Calculated properties

In the lab, HgWO4 (C2/c) shows a formation enthalpy of -937 kJ/mol (298 K). At the r2SCAN level, mercury tungstate in #141 shows a formation energy of -1.58 eV atom⁻¹.
At the r2SCAN level, LuScB8 in #26 shows a mean atomic volume of 9.6 Å3/atom.
Experimentally, VF4 (P21/c) has a volume of 12.83 Å³/atom (diffraction). At the r2SCAN+rVV10 level, vanadium tetrafluoride in #53 shows a mean atomic volume of 12.1 Å3/atom.
According to HSE06, Fr2AgBi in Cmcm has a theoretical bandgap of 0.96 eV.
According to PBE, ScPtSi in Pnma has a D_calc of 8.84 g/cc, a decomposition energy ΔEd (compound minus competing phases) of -49 meV atom⁻¹, an atomisation energy per atom of 5.93 eV atom⁻¹ and an electronic DOS g(EF) of 0.39 per eV per atom.
At the r2SCAN+rVV10 level, NaRu4P4 in #65 shows a mean atomic volume of 16.2 Å3/atom.
According to r2SCAN, Ni4SnAs3 in Imm2 has a D_calc of 8.16 g/cc, a decomposition energy ΔEd (compound minus competing phases) of 7 meV atom⁻¹, an atomisation energy per atom of 4.09 eV atom⁻¹ and an electronic DOS g(EF) of 0.41 per eV per atom.
According to r2SCAN+rVV10, TlIr3S5 in #12 has a net spin moment of 0.00 Bohr magnetons per atom.
At the r2SCAN level, sodium metavanadate in #99 shows a net spin moment of 0.00 Bohr magnetons per atom.
At the r2SCAN level, ThRhPtSi in #63 shows a net spin moment of 0.00 Bohr magnetons per atom.
Measurements on GdCl3 (P63/m) find a volume of 24.09 Å³/atom (diffraction). According to r2SCAN, gadolinium chloride in #176 has a mean atomic volume of 24.6 Å3/atom.
At the G0W0 from r2SCAN, before the exciton level, barium selenide in #63 shows a theoretical G₀W₀ quasiparticle gap (excitonic effects neglected) of 3.17 eV.
At the PBE level, EuSn3 in Pm-3m shows a mean atomic volume of 27.3 Å3/atom.
At the r2SCAN level, ScZrSi2 in #38 shows a formation energy of -0.91 eV atom⁻¹.
At the r2SCAN+U level, FeSbOF6 in Ima2 shows a D_calc of 3.60 g/cc and a decomposition energy ΔEd (compound minus competing phases) of 45 meV atom⁻¹.
At the PBEsol level, ThGeO4 in I41/a shows a theoretical bandgap of 4.07 eV.